Simulation summary

With GW (G₀W₀@LDA), we obtain for TiOF2 (P4/mmm) (pressure: 1.5 GPa) (remark: doubtful: the step to a band edge, which was taken from another method's bands, may not hold here) a calculated bandgap of 4.20 eV. In the lab, TiOF2 (cubic, Pm-3m) at ambient pressure shows a band gap of 2.97 eV (powder, UV-Vis diffuse reflectance).
Calculations on Mo4Te3 (R-3m) with DFT (LDA) yield a calculated bandgap of 0.00 eV.